Simulation summary

MACE-MPA-0 (machine-learned potential) run on Ge5SSe4 (I4/mmm) finished: elastic constant C44 = 17.87 GPa, Poisson's ratio (Hill average) = 0.276, longitudinal speed of sound in a polycrystal = 4.442 km/s, transverse speed of sound in a polycrystal = 2.471 km/s, elastic Debye temperature = 291.3 K
PET-OMat-S (machine-learned potential) run on NbWSiC3 (P3m1) finished: elastic constant C44 = 25.26 GPa, Poisson's ratio (Hill average) = 0.376, longitudinal speed of sound in a polycrystal = 6.052 km/s, transverse speed of sound in a polycrystal = 2.696 km/s, elastic Debye temperature = 389.0 K
MACE-MPA-0 (machine-learned potential) run on Fe6AlGe (P4/mmm) finished: elastic constant C44 = 116.3 GPa, Poisson's ratio (Hill average) = 0.348, longitudinal speed of sound in a polycrystal = 5.677 km/s, transverse speed of sound in a polycrystal = 2.744 km/s, elastic Debye temperature = 400.9 K
PET-MAD-S 1.6+D3(BJ) (machine-learned potential) run on In4GaAl3Sb8 (I-4m2) finished: elastic constant C44 = 30.47 GPa, Poisson's ratio (Hill average) = 0.293, Vickers hardness (empirical estimate) = 3.433 GPa, longitudinal speed of sound in a polycrystal = 3.862 km/s, transverse speed of sound in a polycrystal = 2.089 km/s, elastic Debye temperature = 219.7 K
SevenNet-l3i5 (machine-learned potential) run on Zn2LaAs2 (P-3m1) finished: elastic constant C44 = 23.66 GPa, Poisson's ratio (Hill average) = 0.334, longitudinal speed of sound in a polycrystal = 3.990 km/s, transverse speed of sound in a polycrystal = 1.992 km/s, elastic Debye temperature = 235.6 K
SevenNet-l3i5 (machine-learned potential) run on V2SiSb3 (P-4m2) finished: elastic constant C44 = 53.44 GPa, Poisson's ratio (Hill average) = 0.329, longitudinal speed of sound in a polycrystal = 4.944 km/s, transverse speed of sound in a polycrystal = 2.494 km/s, elastic Debye temperature = 313.9 K
PET-MAD-S 1.6 (machine-learned potential) run on Hg4MgS5 (R3m) finished: elastic constant C44 = 11.98 GPa, Poisson's ratio (Hill average) = 0.386, longitudinal speed of sound in a polycrystal = 3.360 km/s, transverse speed of sound in a polycrystal = 1.446 km/s, elastic Debye temperature = 165.4 K
PET-OMAD-S (machine-learned potential) run on CuCNTe (R3m) finished: elastic constant C44 = 6.33 GPa, Poisson's ratio (Hill average) = 0.359, longitudinal speed of sound in a polycrystal = 3.876 km/s, transverse speed of sound in a polycrystal = 1.816 km/s, elastic Debye temperature = 214.3 K
PET-MAD-S 1.6 (machine-learned potential) run on Sc2In2S (R-3m) finished: elastic constant C44 = 13.01 GPa, Poisson's ratio (Hill average) = 0.334, longitudinal speed of sound in a polycrystal = 4.295 km/s, transverse speed of sound in a polycrystal = 2.147 km/s, elastic Debye temperature = 254.6 K
MACE-MPA-0 (machine-learned potential) run on Sc2TiZn6 (P6/mmm) finished: elastic constant C44 = 47.35 GPa, Poisson's ratio (Hill average) = 0.225, longitudinal speed of sound in a polycrystal = 5.133 km/s, transverse speed of sound in a polycrystal = 3.059 km/s, elastic Debye temperature = 395.2 K
MACE-MPA-0 (machine-learned potential) run on CaRu2S6 (P-31m) finished: elastic constant C44 = 36.48 GPa, highest zone-centre vibration of the computed cell = 319.7 cm⁻¹, Poisson's ratio (Hill average) = 0.329, longitudinal speed of sound in a polycrystal = 5.109 km/s, transverse speed of sound in a polycrystal = 2.580 km/s, elastic Debye temperature = 322.1 K
PET-OMat-S (machine-learned potential) run on TiHf2B6 (P6/mmm) finished: elastic constant C44 = 245.1 GPa, Poisson's ratio (Hill average) = 0.134, longitudinal speed of sound in a polycrystal = 7.798 km/s, transverse speed of sound in a polycrystal = 5.069 km/s, elastic Debye temperature = 780.4 K
SevenNet-0 (machine-learned potential) run on CaCdSi2N4 (I-4) finished: elastic constant C44 = 100.8 GPa, Poisson's ratio (Hill average) = 0.311, longitudinal speed of sound in a polycrystal = 7.136 km/s, transverse speed of sound in a polycrystal = 3.738 km/s, elastic Debye temperature = 539.8 K
PET-OMat-S+D3(BJ) (machine-learned potential) run on Hf3ZrCl8 (R3m) finished: elastic constant C44 = 5.60 GPa, highest zone-centre vibration of the computed cell = 318.2 cm⁻¹, energy of mixing from ZrCl2 and HfCl2 in the R3m structure = 0.146 meV/atom, Poisson's ratio (Hill average) = 0.227
PET-MAD-S 1.6 (machine-learned potential) run on Cs2CaMgAs2 (P-4m2) finished: elastic constant C44 = 11.58 GPa, Poisson's ratio (Hill average) = 0.227, longitudinal speed of sound in a polycrystal = 3.311 km/s, transverse speed of sound in a polycrystal = 1.967 km/s, elastic Debye temperature = 200.4 K
DFT (PBEsol) run on In6GaAlSb8 (R3m) finished: elastic constant C44 = 19.75 GPa, Poisson's ratio (Hill average) = 0.288, Vickers hardness (empirical estimate) = 3.323 GPa, longitudinal speed of sound in a polycrystal = 3.663 km/s, transverse speed of sound in a polycrystal = 1.999 km/s, elastic Debye temperature = 206.6 K
DFT (PBEsol) run on In3B2As5 (R3m) finished: elastic constant C44 = 27.99 GPa, Poisson's ratio (Hill average) = 0.298, Vickers hardness (empirical estimate) = 4.848 GPa, longitudinal speed of sound in a polycrystal = 4.473 km/s, transverse speed of sound in a polycrystal = 2.397 km/s, elastic Debye temperature = 284.4 K
PET-OMat-S+D3(BJ) (machine-learned potential) run on Ba2SrAs2 (P-3m1) finished: elastic constant C44 = 18.29 GPa, Poisson's ratio (Hill average) = 0.328, longitudinal speed of sound in a polycrystal = 3.208 km/s, transverse speed of sound in a polycrystal = 1.622 km/s, elastic Debye temperature = 164.1 K
MACE-MPA-0 (machine-learned potential) run on Ti4Zn (I4/mmm) finished: elastic constant C44 = 76.04 GPa, Poisson's ratio (Hill average) = 0.338, longitudinal speed of sound in a polycrystal = 5.816 km/s, transverse speed of sound in a polycrystal = 2.881 km/s, elastic Debye temperature = 377.0 K
DFT-LDA run on PdSn2 (Fm-3m) finished: elastic constant C44 = 21.98 GPa, Poisson's ratio (Hill average) = 0.390, longitudinal speed of sound in a polycrystal = 3.907 km/s, transverse speed of sound in a polycrystal = 1.657 km/s, elastic Debye temperature = 199.6 K; vs expt.: PdSn2 (tetragonal, I41/acd): Debye temperature = 172.2 K (calorimetric, low-temperature heat capacity)
MACE-MPA-0 (machine-learned potential) run on yttrium orthoaluminate (P3m1) finished: elastic constant C44 = 26.04 GPa, Poisson's ratio (Hill average) = 0.277, longitudinal speed of sound in a polycrystal = 5.821 km/s, transverse speed of sound in a polycrystal = 3.233 km/s, elastic Debye temperature = 455.0 K; vs expt.: YAlO3 (Pnma): longitudinal speed of sound = 8.127 km/s (isotropic value from measured K); YAlO3 (perovskite structure, Pnma): transverse speed of sound = 4.57 km/s (polycrystal)
SevenNet-l3i5 (machine-learned potential) run on PdAuAg (I4mm) finished: elastic constant C44 = 52.13 GPa, Poisson's ratio (Hill average) = 0.383, longitudinal speed of sound in a polycrystal = 3.592 km/s, transverse speed of sound in a polycrystal = 1.565 km/s, elastic Debye temperature = 204.3 K
MACE-MPA-0 (machine-learned potential) run on RbCs2TeH (P4/mmm) finished: elastic constant C44 = 7.38 GPa, Poisson's ratio (Hill average) = 0.253, longitudinal speed of sound in a polycrystal = 2.642 km/s, transverse speed of sound in a polycrystal = 1.518 km/s, elastic Debye temperature = 147.2 K
PET-MAD-S 1.6 (machine-learned potential) run on SrZn2AgGa (I4mm) finished: elastic constant C44 = 23.32 GPa, Poisson's ratio (Hill average) = 0.332, longitudinal speed of sound in a polycrystal = 3.696 km/s, transverse speed of sound in a polycrystal = 1.852 km/s, elastic Debye temperature = 224.4 K